Computed values

When Mo3S2Te4 (space group No. 156) (at 4.5 GPa) is calculated with sX-LDA, the calculated bandgap is 0.00 eV. When Ga9Mn3Y (space group No. 12) (-1.5% uniaxial strain along [001]) is calculated with DFT-r2SCAN (remark: doubtful), the mean atomic volume is 16.0 Å^3/atom. When Hg2PbSiP4 (space group I-4) is calculated with SG4 (remark: without LO-TO splitting), the maximum zone-center phonon frequency (no LO-TO splitting) is 446 cm^-1. When NiAs-type AlAs (space group P63/mmc) (-1% uniaxial strain along [0001]) is calculated with DFT-r2SCAN, the average strain perpendicular to the loading direction is 0.242 %. When CuGaSi2O6 (space group R3) is calculated with DFT-PBEsol, the enthalpy of formation is -2.08 eV/atom. When Ag3Co (space group No. 221) is calculated with DFT-r2SCAN, the mean atomic volume is 16.2 Å^3/atom. We ran DFT-r2SCAN on Sn2InAu9 (space group No. 187) (remark: doubtful: it includes the strain energy of another functional's geometry) and found that its enthalpy of formation is 0.04 eV/atom. We ran DFT-PBEsol on SnAu2U (space group No. 166) (+2.25% uniaxial strain along [1-100], other dimensions held) and found that its electronic DOS in a window of about ±0.4 eV centered on the Fermi energy is 1.750 states/eV per atom, its maximum spin magnetic moment on a single atom is 2.081 μ_B, its strain energy is 5.228 meV per atom and its tension-positive uniaxial stress is 3.161 GPa. We ran DFT-r2SCAN on Ga5NiU (space group No. 123) (remark: not the ground state; doubtful) and found that its maximum spin magnetic moment on a single atom is 2.201 μ_B. We ran rev-vdW-DF2 on VHfBr6 (space group No. 162) (spins 120° spiral) and found that its average nearest-neighbour interatomic distance is 2.609 angstrom. When SbGaBr6 (space group No. 148) is calculated with B1WC, the calculated minimum direct energy gap is 2.470 eV. We ran AM05 on Zn2CaO3 (space group No. 119) and found that its mean atomic volume is 13.4 Å^3/atom. We ran HSE06+D3 on C6F8O4 (space group No. 2) and found that its calculated minimum direct energy gap is 4.570 eV. In experiments on YPd5Al2 (tetragonal ZrNi2Al5-type, I4/mmm) at ambient pressure, a = 4.121, c = 14.822 Å (powder, X-ray diffraction). We ran DFT-r2SCAN on YPd5Al2 (space group I4/mmm) (at 20 GPa) and found that its cell parameter a is 3.977 angstrom, its c is 14.35 angstrom, its D_calc is 9.880 g/cc, its average nearest-neighbour interatomic distance is 2.571 angstrom, its d_min(Al–first shell) is 2.491 angstrom and its longest Al–neighbour distance in the first coordination sphere is 2.813 angstrom. We ran DFT-PBEsol on AuCu4In (space group Cmmm) and found that its electronic DOS in a window of about ±0.2 eV centered on the Fermi energy is 0.297 states/eV per atom. When AuW3 (space group No. 223) (-1.6% uniaxial strain along [111]) is calculated with SevenNet-l3i5 (machine-learned potential), the strain energy is 1.264 meV per atom and the tension-positive uniaxial stress is -1.535 GPa.